Computed values

When PbNaFrF6 (P312) is calculated with r²SCAN shifted to the HSE06 gap+SOC, the refractive index n (λ → ∞) is 1.45, the ε_∞ is 2.10, the index of refraction at 589 nm is 1.46, the optical birefringence (λ → ∞) is 0.001, the Δn(589 nm) is 0.000 and the Abbe value is 46.
When Mn5CoO12 (C2/m) is calculated with r²SCAN+U+rVV10 shifted to the HSE06 gap, the refractive index n (λ → ∞) is 2.57, the ε_∞ is 6.63, the index of refraction at 589 nm is 2.78, the optical birefringence (λ → ∞) is 0.549, the Δn(589 nm) is 0.648 and the Abbe value is 8.6.
We ran r²SCAN shifted to the HSE06 gap on Be2MgF6 (C2/c) and found that its refractive index n (λ → ∞) is 1.34, its ε_∞ is 1.80, its index of refraction at 589 nm is 1.34, its optical birefringence (λ → ∞) is 0.003, its Δn(589 nm) is 0.003 and its Abbe value is 150.
When NpTlRbSe3 (P2_1/m) is calculated with r²SCAN+rVV10 shifted to the HSE06 gap, the refractive index n (λ → ∞) is 2.55, the ε_∞ is 6.52, the index of refraction at 589 nm is 2.96, the optical birefringence (λ → ∞) is 0.287, the Δn(589 nm) is 0.561 and the direct absorption onset at α = 1 μm⁻¹ is 1.89 eV.
When SnCuYSe2S (Cmcm) is calculated with r²SCAN shifted to the HSE06 gap, the refractive index n (λ → ∞) is 3.19, the ε_∞ is 10.2, the index of refraction at 589 nm is 3.78, the optical birefringence (λ → ∞) is 0.122, the Δn(589 nm) is 0.174 and the direct absorption onset at α = 1 μm⁻¹ is 2.24 eV.
We ran r²SCAN+U shifted to the HSE06 gap on Fe5VP6O24 (P1) and found that its refractive index n (λ → ∞) is 1.92, its ε_∞ is 3.70, its index of refraction at 589 nm is 2.03, its optical birefringence (λ → ∞) is 0.034, its Δn(589 nm) is 0.069 and its direct absorption onset at α = 1 μm⁻¹ is 1.39 eV.
We ran r²SCAN+rVV10 shifted to the HSE06 gap on C19H18OS (P-1) and found that its refractive index n (λ → ∞) is 1.89, its ε_∞ is 3.58, its index of refraction at 589 nm is 2.01, its optical birefringence (λ → ∞) is 0.524, its Δn(589 nm) is 0.704 and its Abbe value is 8.2.
We ran r²SCAN shifted to the HSE06 gap on Na2TbHoS4 (P2/m) and found that its refractive index n (λ → ∞) is 2.22, its ε_∞ is 4.93, its index of refraction at 589 nm is 2.33, its optical birefringence (λ → ∞) is 0.116, its Δn(589 nm) is 0.144 and its Abbe value is 15.
When PtBiF7 (P2_1/c) is calculated with r²SCAN shifted to the HSE06 gap, the refractive index n (λ → ∞) is 1.78, the ε_∞ is 3.16, the index of refraction at 589 nm is 1.82, the optical birefringence (λ → ∞) is 0.032, the Δn(589 nm) is 0.039 and the Abbe value is 27.
We ran r²SCAN+U shifted to the HSE06 gap on Mn3La2Sb3O14 (C2/m) and found that its refractive index n (λ → ∞) is 1.98, its ε_∞ is 3.91, its index of refraction at 589 nm is 2.02, its optical birefringence (λ → ∞) is 0.073, its Δn(589 nm) is 0.083 and its direct absorption onset at α = 1 μm⁻¹ is 2.74 eV.
We ran r²SCAN+rVV10 shifted to the HSE06 gap on KCeAuS3 (Cmcm) and found that its refractive index n (λ → ∞) is 2.61, its ε_∞ is 6.80, its index of refraction at 589 nm is 3.47, its optical birefringence (λ → ∞) is 0.445, its Δn(589 nm) is 1.325 and its direct absorption onset at α = 1 μm⁻¹ is 2.06 eV.
We ran r²SCAN+rVV10 shifted to the HSE06 gap on As2P (C2/m) and found that its refractive index n (λ → ∞) is 3.20, its ε_∞ is 10.2, its index of refraction at 589 nm is 3.85, its optical birefringence (λ → ∞) is 0.325, its Δn(589 nm) is 0.557 and its direct absorption onset at α = 1 μm⁻¹ is 1.86 eV.
We ran r²SCAN shifted to the HSE06 gap on K2NaCoH6 (Fm-3m) and found that its refractive index n (λ → ∞) is 1.73, its ε_∞ is 2.99, its index of refraction at 589 nm is 1.76, its Abbe value is 32, its direct absorption onset at α = 1 μm⁻¹ is 5.77 eV and its calculated energy difference ΔE (absorption onset minus band gap) is 1.74 eV.
We ran r²SCAN+rVV10 shifted to the HSE06 gap on CrAgSrTe3 (P2_1/m) and found that its refractive index n (λ → ∞) is 3.43, its ε_∞ is 11.8, its index of refraction at 589 nm is 3.33, its optical birefringence (λ → ∞) is 0.245, its Δn(589 nm) is 0.529 and its direct absorption onset at α = 1 μm⁻¹ is 0.87 eV.
We ran r²SCAN+rVV10 shifted to the HSE06 gap on MnBiRbSe3 (P2_1/m) and found that its refractive index n (λ → ∞) is 2.60, its ε_∞ is 6.77, its index of refraction at 589 nm is 2.90, its optical birefringence (λ → ∞) is 0.283, its Δn(589 nm) is 0.432 and its direct absorption onset at α = 1 μm⁻¹ is 2.49 eV.
When (NH4)2CuBr4·2H2O (P4_2/mnm) is calculated with r²SCAN+rVV10 shifted to the HSE06 gap, the refractive index n (λ → ∞) is 1.76, the ε_∞ is 3.09, the index of refraction at 589 nm is 1.81, the optical birefringence (λ → ∞) is 0.060, the Δn(589 nm) is 0.078 and the Abbe value is 15. When it is measured, the refractive index is 1.77 (powder, at 589 nm, in the basal plane, grain immersion in white light).